Calculated properties

1. TeSO5 [P21]: r2SCAN+rVV10 theoretical density 4.15 g/cm^3, cohesive energy 4.07 eV/atom
2. BiGaTe2Se [P3m1]: HSE06+D3 theoretical minimum direct band gap 1.59 eV, theoretical band gap in the presence of spin-orbit coupling 0.62 eV, theoretical density 6.81 g/cm^3, energy above the lowest-energy combination of other phases 121 meV per atom
3. anhydrite (CaSO4): HSE06 atomic volume 12.9 Å³ per atom [experiment: volume 12.72 Å³/atom (diffraction)]
4. Ti4O5 (titanium oxide) [I4/m]: r²SCAN formation energy from the elements -2.95 eV/atom
5. TiNiAs (titanium nickel arsenide) [F-43m]: r²SCAN formation energy from the elements -0.69 eV/atom
6. LiPd2Sn [Fm-3m]: PBE formation energy from the elements -0.65 eV/atom
7. K3Co4O8 [P-4]: r2SCAN+U formation energy from the elements -1.30 eV/atom
8. LiSrAs (lithium strontium arsenide) [P213]: r²SCAN formation energy from the elements -1.11 eV/atom
9. Pb(SCN)Cl [Pnma]: r2SCAN+rVV10 elastic shear modulus 16 GPa, modulus of elasticity 42 GPa
10. intermetallic GdAu [Pm-3m]: r²SCAN elastic shear modulus 32 GPa, modulus of elasticity 85 GPa
11. CaGeN2 [R-3m]: r²SCAN atomic volume 11.2 Å³ per atom
12. MgMnVTe3 (magnesium manganese vanadium telluride) [P-6m2]: r2SCAN+rVV10 theoretical density 5.84 g/cm^3, energy above the lowest-energy combination of other phases 20 meV per atom, cohesive energy 3.67 eV/atom
13. URe3B2 (uranium rhenium boride) [P6/mmm]: r²SCAN formation energy from the elements -0.22 eV/atom
14. Cs2HgO2 (cesium mercury oxide) [I4/mmm]: HSE06 theoretical minimum direct band gap 3.64 eV
15. Li3NbO4 (lithium niobium oxide) [Imma]: r²SCAN formation energy from the elements -2.59 eV/atom
16. V2Mn2FeB2 (vanadium manganese iron boride) [Pmmn]: r²SCAN theoretical density 6.42 g/cm^3, energy above the lowest-energy combination of other phases 34 meV per atom, cohesive energy 5.18 eV/atom, total DOS at the Fermi energy 0.40 per eV per atom